DFT results

| Formula | Symmetry | Case | expt. | Method | Remark | Result |
|---|---|---|---|---|---|---|
| delafossite CoPdO₂ | R3̄m, No. 166 | - | - | DFT (PBE) | - | V/N 11 Å^3/atom |
| WMoSe4 | P-3m1 | Sb substituting for Se (site 2 of 4), 1 in 24 | - | PBE+D3(BJ) | - | ΔE_sub 2.2 eV |
| (100)-oriented In₃ScTe₄ surface | I4̄2m, No. 121 | 12.4-Å-thick slab | - | hybrid DFT (HSE06) | - | theoretical band-gap energy 0.7 eV |
| PdGe (palladium monogermanide) | - | (001) film, t ≈ 10 Å, outermost Ge atoms replaced with Al | - | r2SCAN+rVV10 | doubtful | DOS within ~0.2 eV of EF 0.270 states/eV per atom |
| Sc2GaAlO6 | Cm | neutral Sc vacancy (6-fold site), 30-atom cell | - | r2SCAN+D3(BJ)-ATM | - | net spin magnetisation per cell 3 μ_B; largest local spin magnetic moment μ_spin 0.734 μ_B |
| HfTiSe4 | P-3m1 | neutral O interstitial, 24-atom cell, from the pure elements | - | PBE+D3(BJ) | - | E_f -1.0 eV |
| (001)-oriented rutile-type silica surface | - | 5.4-Å-thick slab | SiO2 (amorphous): ionisation energy 9.4 eV | HSE06@PBE | - | E_vac − E_VBM 9.3 eV |
| AlIn₂P₂Sb | I4mm, No. 107 | - | - | SevenNet-0 (machine-learned potential) | - | enthalpy of formation -0.1 eV per atom |
| PtSn₂S₄Se₂ | C2/m, No. 12 | sheet, 2 monolayers | - | optB88-vdW | - | electron affinity (EA) 5.2 eV |
| PbBi2SnO6 | R3 | - | - | DFT (LDA) | - | unit-cell edge length a 5.969 Å |
| GaNbO₄ (gallium niobate) | Cmmm, No. 65 | - | GaNbO4 (C2): volume 12.59 Å³/atom (diffraction) | MACE-MPA-0 (machine-learned potential) | - | V/N 11 Å^3/atom |
| Al₃ScO₆ | Cm, No. 8 | neutral O vacancy (next to 2 Al and 1 Sc), pure-element reservoirs, 30-atom supercell | - | MACE-MPA-0 (machine-learned potential) | - | E_f 7.3 eV |